Calculated properties

Within HSE06, ordered Hf0.25Zr0.75N (P4/mmm, No. 123) is found to have an electronic density of states near the Fermi level (within about 0.4 eV) of 0.285 states/eV per atom.

A neutral C(N) center (site 3 of 3) in Hf4Zr2CN5 (C2/m, No. 12) (36-atom cell) was studied in r2SCAN, where its electronic density of states near the Fermi level (within about 0.4 eV) equals 0.261 states/eV per atom.

A Tl(Ga) center in ordered IrIn0.5Ga0.5 (P4/mmm, No. 123) (1 in 8) was studied in HSE06, where its electronic density of states near the Fermi level (within about 0.4 eV) equals 0.247 states/eV per atom.

When Mn3ReO6 (P21/c) is measured, the ordered moment is 4.5 μB (for Mn, 10 K, powder neutron diffraction). Mn3ReO6 (P2_1/c, No. 14) was studied in PBEsol (remark: not the ground state; doubtful), where its electronic density of states near the Fermi level (within about 0.4 eV) equals 0.478 states/eV per atom, its DOS spin polarization near EF equals -6.76 %, its VRH shear modulus G equals 55.75 GPa, its Young's modulus E in the Hill approximation equals 151.7 GPa, its largest single-site spin moment (m_max) equals 3.994 μB and its ν_VRH equals 0.360.